Simulation summary

AlB2As3 (P3m1) | DD-RSH-CAM | calculated E_g^dir: 1.600 eV
Ti2PtRuSi2 (Pmn21) | MACE-MPA-0 (machine-learned potential) | Voigt–Reuss–Hill shear modulus: 74.49 GPa | polycrystalline Young's modulus (Hill): 198.0 GPa | ν_H: 0.329 | polycrystalline longitudinal elastic wave velocity v_l: 5.913 km s⁻¹ | polycrystalline shear wave velocity: 2.986 km s⁻¹ | Debye temperature derived from elastic moduli: 405.6 K
VMo₃Ta₂C₃ (P3m1, no. 156) | DFT (r2SCAN) | mass density: 10.74 g/cc | mean distance to the closest neighbouring atom: 2.115 Å | lattice constant a: 3.053 Å | c-axis length: 14.11 Å | ⟨d_NN⟩ (Mo site, 3-fold coordination): 2.118 Å
ordered Ga₀.₆Al₀.₄P₀.₄Sb₀.₆ (R3m, no. 160) | DFT (r2SCAN) | min. optical phonon freq. at Γ (imag. as negative): 38.69 cm^-1 | mean κ_lat (T = 300 K): 18.45 W/(m·K) | κ_L perpendicular to c at 300 K: 21.97 W/(m·K) | isotopically pure lattice thermal conductivity κ_pure at 300 K, averaged over x, y and z: 18.82 W/(m·K)
RhMnTiGe (F4̄3m, no. 216) | hybrid DFT (HSE06) | bulk modulus: 227 GPa
AuSCl (P-1) | PET-OMat-S+D3(BJ) (machine-learned potential) | min. optical phonon freq. at Γ (imag. as negative): 55.11 cm^-1
Sr₂SiO₄ (I4/mmm, no. 139) | rigid-ion Morse (force field) | mean atomic volume: 12.5 A^3/atom
BiInNa₂I₆ (R3, no. 146) | DFT-PBEsol | hole effective mass m_h* harmonically averaged over directions: 0.368 m0 | Voigt–Reuss–Hill shear modulus: 4.31 GPa | polycrystalline Young's modulus (Hill): 11.74 GPa | elastic stiffness coefficient c11: 18.22 GPa | elastic stiffness coefficient c12: 10.94 GPa
SnPd₃ (Pmmn, no. 59) | DFT-PBEsol (remark: without LO-TO splitting) | maximum zone-center phonon frequency (no LO-TO splitting): 211 cm^-1
ZnAg₂SiSSe₃ (Cm, no. 8), (100) biaxial strain, ε = -2.4% | PET-OMAD-S (machine-learned potential) | mean atomic volume: 22.0 A^3/atom
Pb₃Nb₅ (Cmmm, no. 65) | hybrid DFT (HSE06) (remark: without LO-TO splitting) | maximum zone-center phonon frequency (no LO-TO splitting): 229 cm^-1
AuCs₃I₂ (I4/mmm, no. 139) | rev-vdW-DF2 | mean atomic volume: 55.6 A^3/atom
Sc3Ag2Zn (P4/mmm) | DFT (r2SCAN) (remark: without LO-TO splitting) | maximum zone-center phonon frequency (no LO-TO splitting): 209 cm^-1
AlTi₂N (R3m, no. 160) | DFT (r2SCAN) | phonon-limited basal-plane resistivity at 300 K: 14.74 μΩ cm | 300 K lattice-scattering resistivity along c: 34.76 μΩ cm | λ_ep: 0.270 | conduction-electron mean free path at 300 K: 8.055 nm; vs measured: AlTi2N (P63/mmc): resistivity 39 μΩ cm (295 K), resistivity 25 μΩ cm (300 K, residual resistivity ratio 8.6)
ordered Cd₀.₇₅Hg₀.₂₅Se₀.₆₂₅Te₀.₃₇₅ (P3m1, no. 156) | r2SCAN0 | mean atomic volume: 30.8 A^3/atom
ZnBe₂As₂ (P3m1, no. 156) | PET-OMat-S (machine-learned potential) | min. optical phonon freq. at Γ (imag. as negative): 37.11 cm^-1
Ca2V2O7 (P-1), +1.5% uniaxial strain along [010] | PET-OMat-S (machine-learned potential) | strain energy per atom: 1.068 meV per atom | uniaxial normal stress (compression negative): 1.651 GPa
ordered TaZr₀.₅Ti₀.₅N₂ (Cmmm, no. 65) | DFT (r2SCAN) (remark: doubtful: the k-mesh, or the interpolation on it, may be too coarse) | electronic density of states near the Fermi level (within about 0.2 eV): 0.379 states/eV per atom
CaSiO₂S (P4mm, no. 99) | DD-RSH-CAM | calculated VBM–CBM gap: 3.06 eV
4H-ZnS (P6₃mc, no. 186), +1% strain applied along the [0001] axis | DFT-PBEsol | mean atomic volume: 19.3 A^3/atom; vs measured: unstrained ZnS (4-layer polytype, P63mc): volume 19.81 Å³/atom (diffraction)
InCuBr₄ (I4̄, no. 82) | SCAN0 | calculated E_g^dir: 3.533 eV
ordered GeS₀.₅SeTe₀.₅ (P3m1, no. 156), using the Zr₂SSe₂Te cell parameters | BEEF-vdW | electronic density of states near the Fermi level (within about 0.2 eV): 0.407 states/eV per atom
In4NP3 (P3m1) | DFT-PBEsol | min. optical phonon freq. at Γ (imag. as negative): 40.63 cm^-1
ordered InAs₀.₈Sb₀.₂ (I4̄, no. 82) | hybrid DFT (HSE06) | electron effective mass: 0.02 m0